Calculated properties

scheelite-type lead(II) tungstate
functional: HSE06 hybrid DFT
calculated smallest direct band-gap energy Eg,dir: 4.44 eV
expt.: optical gap = 4.3 eV (exciton peak from polarized reflectivity)

Hf2Ta4B13 in Cmmm, nonmagnetic calculation
functional: r2SCAN meta-GGA
cell volume per atom: 9.3 Å³/atom